Calculated properties

[EAM (force field)] tetragonal MoTa2 (P4/nmm): atomic volume = 17.1 Å^3/atom
[SevenNet-0 (machine-learned potential)] tetragonal RhV7 (I4/mmm): atomic volume = 13.6 Å^3/atom
[optB86b-vdW] tetragonal YbOBr (ytterbium oxybromide) (P4/nmm): atomic volume = 19.4 Å^3/atom [measured: volume 19.84 Å³/atom (diffraction)]
[GGA-PBEsol] trigonal NbHfVC3 (P3m1): atomic volume = 10.6 Å^3/atom
[vdW-DF2] orthorhombic ScHg2RbTe4 (I222): atomic volume = 43.3 Å^3/atom
[HSE] monoclinic NbVO4 (C2/m): atomic volume = 12.7 Å^3/atom
[MS0] tetragonal AgRb5O2S (P4/mmm): atomic volume = 32.2 Å^3/atom
[r2SCAN+D3(BJ)] orthorhombic TiOCl (titanium(III) oxychloride) (Pmmn): atomic volume = 16.0 Å^3/atom [measured: volume 17.06 Å³/atom (diffraction)]
[r²SCAN] orthorhombic VTa5N10 (Amm2): atomic volume = 12.5 Å^3/atom
[r²SCAN] monoclinic SnK2I6 (P21/c): atomic volume = 42.7 Å^3/atom
[GGA-PBEsol] monoclinic Au2Ca4Sr (P21/m): atomic volume = 31.3 Å^3/atom
[SevenNet-0 (machine-learned potential)] orthorhombic Cr3CN (Cmcm): atomic volume = 8.9 Å^3/atom
[MACE-MPA-0+D3(BJ) (machine-learned potential)] monoclinic Sn2Mg2GeO8 (C2): atomic volume = 11.9 Å^3/atom
[r2SCAN+D3(BJ)] monoclinic In4Sc2Te5S3 (Pm): atomic volume = 30.1 Å^3/atom
[PET-OMat-S (machine-learned potential)] Li6UO6 (R-3m): atomic volume = 11.7 Å^3/atom [measured: volume 11.35 Å³/atom (diffraction)]
[PET-OMAD-S (machine-learned potential)] hexagonal rhodium monoboride: atomic volume = 9.9 Å^3/atom
[GGA-PBEsol] trigonal InZn6Sr2 (P-3m1): atomic volume = 20.5 Å^3/atom
[OFR2] orthorhombic AgCu3O4 (Pmmm): atomic volume = 11.5 Å^3/atom
[SevenNet-0 (machine-learned potential)] PtAg4Cu3 (Pmmm): atomic volume = 15.5 Å^3/atom
[SevenNet-l3i5 (machine-learned potential)] ilmenite-type zinc metastannate: atomic volume = 11.9 Å^3/atom
[GGA-PBEsol] tetragonal HgMg4SeTe4 (I-4): atomic volume = 32.0 Å^3/atom
[r²SCAN] orthorhombic AlIn2N2As (Imm2): atomic volume = 17.2 Å^3/atom
[GGA-PBEsol] hexagonal In2Pt4LaCa (P-6m2): atomic volume = 20.6 Å^3/atom
[SevenNet-l3i5 (machine-learned potential)] rhombohedral Ru3ZrC (R-3m): atomic volume = 13.8 Å^3/atom
[r2SCAN+D3(BJ)] ZrPt2Se3Te3 (Cm): atomic volume = 24.4 Å^3/atom
[HSE] monoclinic Y2SrF8 (C2/m): atomic volume = 13.3 Å^3/atom
[PET-OMAD-S (machine-learned potential)] orthorhombic Au5Pd3 (Cmmm): atomic volume = 16.0 Å^3/atom
[rSCAN] orthorhombic AlAgSeS (I212121): atomic volume = 22.8 Å^3/atom
[GGA-PBEsol] tetragonal Al5Ni2Ti (I4/mmm): atomic volume = 13.6 Å^3/atom
[rev-vdW-DF2] monoclinic Mo2Ta2S7Se (Cm): atomic volume = 18.9 Å^3/atom
[GGA-PBEsol] monoclinic Cu2Ni2Co (C2): atomic volume = 10.7 Å^3/atom
[GGA-PBEsol] tetragonal Pd8Pt4ZrHf3 (I4/mmm): atomic volume = 15.6 Å^3/atom